Simulation summary

| Formula | Space group | System | Method | Remark | Result | measured |
|---|---|---|---|---|---|---|
| CaAuAl | Pnma | - | PBEsol with spin–orbit coupling | - | T_c assuming an effective Coulomb repulsion μ* of 0.10 0.00 K; T_c assuming an effective Coulomb repulsion μ* of 0.16 0.00 K | - |
| PtGeSe4 | C2/m | holes | r2SCAN with spin–orbit coupling | The undoped crystal's own electrons and holes change the coefficient by 10 μV/K or more up to 10¹⁸ per cm³ at 600 K and up to 10¹⁹ at 900 K, and the second set's often at heavier doping and lower temperature too. Those values hang on the gap, and on giving electrons and holes the same relaxation time. r2SCAN usually makes a gap too narrow. HSE06 gives these bands a gap of 0.94 eV | thermopower at 600 K for a doping level of 1e+18 cm⁻³ 515 μV/K; thermopower at 600 K for a doping level of 1e+19 cm⁻³ 353 μV/K; thermopower at 600 K for a doping level of 1e+20 cm⁻³ 170 μV/K; thermopower at 600 K for a doping level of 1e+21 cm⁻³ 58 μV/K | - |
| MgHfN2 | I41/amd | - | r2SCAN | - | frequency of the strongest IR mode 379 1/cm; maximum IR mode intensity 2782 km/mol; total intensity of the IR-active modes 7476 km/mol; wavenumber of the highest-lying longitudinal polar phonon 723 1/cm | - |
| ilmenite-type MgGeO3 | R-3 | - | r2SCAN | - | average frequency weighted by the Mg partial VDOS 335 1/cm; average frequency weighted by the Ge partial VDOS 289 1/cm; average frequency weighted by the O partial VDOS 505 1/cm | - |
| CdBeTe2 | Pmc21 | - | r2SCAN+rVV10 | - | c_v at 298 K 0.242 J g⁻¹ K⁻¹ | - |
| rock-salt GaTe | Fm-3m | - | r2SCAN | - | root-mean-square displacement of Ga along one axis at 0 K 0.053 Å; root-mean-square displacement of Te along one axis at 0 K 0.041 Å | - |
| Ag2O3 | Fdd2 | - | r2SCAN | - | r.m.s. amplitude of vibration of silver parallel to the a axis at 298 K 0.068 Å; rms vibrational amplitude of Ag in the b direction at 298 K 0.066 Å; rms thermal displacement of Ag atoms parallel to c at 298 K 0.084 Å; r.m.s. amplitude of vibration of oxygen parallel to the a axis at 298 K 0.084 Å; rms vibrational amplitude of O in the b direction at 298 K 0.087 Å; rms thermal displacement of O atoms parallel to c at 298 K 0.094 Å | - |
| SrPdF4 | I4/mcm | - | HSE06 | - | electronic dielectric constant 2.46; refractive index n 1.57; optical birefringence 0.044; below-gap reflectance 0.049; α_e 7.08 Å³ per formula unit | - |
| Ag2CdSiSeS3 | Cm | conduction-band electrons | HSE06 with spin–orbit coupling | - | maximum PF/τ at 300 K 1.8 ×10¹⁰ W/(m K² s); maximum PF/τ at 600 K 5.1 ×10¹⁰ W/(m K² s); maximum PF/τ at 900 K 9.0 ×10¹⁰ W/(m K² s) | - |
| Ca5SnTe6 | C2/m | - | r2SCAN+rVV10 | - | root-mean-square displacement of Ca along one axis at 0 K 0.055 Å; root-mean-square displacement of Sn along one axis at 0 K 0.046 Å; root-mean-square displacement of Te along one axis at 0 K 0.041 Å | - |
| B6P | R-3m | at 300 K | r2SCAN | - | a-axis phonon thermal conductivity κ_ph 210 W m-1 K-1; lattice thermal conductivity along the b axis 210 W m-1 K-1; lattice thermal conductivity along the c axis 190 W m-1 K-1 | thermal conductivity 38 W/(m K) (boron carbide type, polycrystal, 300 K) |
| MgInGaS4 | I-4 | - | r2SCAN | - | mean on-site interatomic force constant (IFC) for Mg 109 N/m; mean on-site interatomic force constant (IFC) for In 167 N/m; mean on-site interatomic force constant (IFC) for Ga 182 N/m; mean on-site interatomic force constant (IFC) for S 138 N/m | - |
| K2P2O5F2 | C2/c | - | r2SCAN | without LO-TO splitting | highest-frequency Γ mode without LO–TO splitting 1286 1/cm | - |
| InCr5S8 | P1 | - | r2SCAN | has imaginary modes; without LO-TO splitting | highest-frequency Γ mode without LO–TO splitting 387 1/cm | - |
| AgIn2PSe2 | I-4m2 | conduction-band electrons | HSE06 with spin–orbit coupling | - | thermopower at 600 K for a doping level of 1e+18 cm⁻³ -285 μV/K; thermopower at 600 K for a doping level of 1e+19 cm⁻³ -120 μV/K | - |
| Ag2Ga2GeO6 | C2/m | - | r2SCAN | - | average frequency weighted by the Ag partial VDOS 115 1/cm; average frequency weighted by the Ga partial VDOS 236 1/cm; average frequency weighted by the Ge partial VDOS 280 1/cm; average frequency weighted by the O partial VDOS 488 1/cm | - |
| rutile MoO2 | P42/mnm | - | r2SCAN+U | without LO-TO splitting | highest-frequency Γ mode without LO–TO splitting 576 1/cm | MoO2 (monoclinic, P21/c): highest zone-centre phonon 740 cm⁻¹ (film, Raman spectroscopy) |
| La6WO12 | R-3 | - | r2SCAN | - | static relative permittivity 26 | - |
| orthorhombic Sc2W3O12 | - | valence-band holes | r2SCAN with spin–orbit coupling | The holes are so heavy that they may hop rather than move in bands, which the calculation assumes | thermopower at 900 K for a doping level of 1e+18 cm⁻³ 841 μV/K; thermopower at 900 K for a doping level of 1e+19 cm⁻³ 642 μV/K; thermopower at 900 K for a doping level of 1e+20 cm⁻³ 444 μV/K; thermopower at 900 K for a doping level of 1e+21 cm⁻³ 248 μV/K | - |
| Na2CoS2 | Ibam | - | r2SCAN | - | c_v at 298 K 0.687 J g⁻¹ K⁻¹ | - |
| ErVO4 | I41/amd | holes | HSE06 | - | thermopower at 900 K for a doping level of 1e+18 cm⁻³ 869 μV/K; thermopower at 900 K for a doping level of 1e+19 cm⁻³ 671 μV/K; thermopower at 900 K for a doping level of 1e+20 cm⁻³ 473 μV/K; thermopower at 900 K for a doping level of 1e+21 cm⁻³ 278 μV/K | - |
| MgWO4 | C2/c | for T = 300 K | r2SCAN+rVV10 | - | ω at 50% κ_ph accumulation (100 nm grains) 73 1/cm; ω at 90% κ_ph accumulation (100 nm grains) 334 1/cm | - |
| Ti2CN | P4/mmm | - | r2SCAN | - | energy below which phonons contribute half of the electrical resistivity at 77 K 23 meV | - |
| Ti2ZnN | P63/mmc | - | r2SCAN | - | T_c assuming an effective Coulomb repulsion μ* of 0.10 1.4 K; T_c assuming an effective Coulomb repulsion μ* of 0.16 0.34 K | - |
| TiV3N4 | Pm-3m | - | r2SCAN | - | shortest Ti–N bond length 2.09 Å; shortest V–N bond length 2.09 Å | - |
| LiSrN | P42/mmc | conduction-band electrons | r2SCAN with spin–orbit coupling | The undoped crystal's own electrons and holes change the coefficient by 10 μV/K or more up to 10¹⁸ per cm³ at 900 K, and the second set's often at heavier doping and lower temperature too. Those values hang on the gap, and on giving electrons and holes the same relaxation time. r2SCAN usually makes a gap too narrow. HSE06 gives these bands a gap of 1.14 eV | thermopower at 300 K for a doping level of 1e+18 cm⁻³ -330 μV/K; thermopower at 300 K for a doping level of 1e+19 cm⁻³ -149 μV/K; thermopower at 300 K for a doping level of 1e+20 cm⁻³ -41 μV/K | - |
| Ir2S3 | Pbcn | for T = 300 K | r2SCAN | - | grain-interior phonon thermal conductivity parallel to a at 100 nm grain size 9.6 W m-1 K-1; lattice thermal conductivity κ_L of an individual 100 nm crystallite along the b axis 13 W m-1 K-1; c-axis κ_ph within one 100 nm crystallite 13 W m-1 K-1 | - |
| Sr4MnSn3O12 | Im-3m | - | r2SCAN+U | has imaginary modes | lowest phonon frequency ω_min (imaginary shown as negative) -147 1/cm; max. phonon frequency 857 1/cm | - |
| CaZrO3 | R-3 | at 600 K | r2SCAN | - | ω at 50% κ_ph accumulation (100 nm grains) 90 1/cm; ω at 90% κ_ph accumulation (100 nm grains) 241 1/cm | - |
| YCuS2 | Pnma | - | r2SCAN | - | wavenumber of the highest-lying longitudinal polar phonon 374 1/cm | - |
| Mg2OsH6 | Fm-3m | electrons | r2SCAN with spin–orbit coupling | - | thermopower at 600 K for a doping level of 1e+18 cm⁻³ -687 μV/K; thermopower at 600 K for a doping level of 1e+19 cm⁻³ -489 μV/K; thermopower at 600 K for a doping level of 1e+20 cm⁻³ -292 μV/K; thermopower at 600 K for a doping level of 1e+21 cm⁻³ -111 μV/K | - |
| Sr3InN3 | P63/m | - | r2SCAN | - | electronic dielectric constant 6.70; ionic dielectric constant 9.34; refractive index n 2.59; optical birefringence 0.450; below-gap reflectance 0.196; α_e 22.4 Å³ per formula unit | - |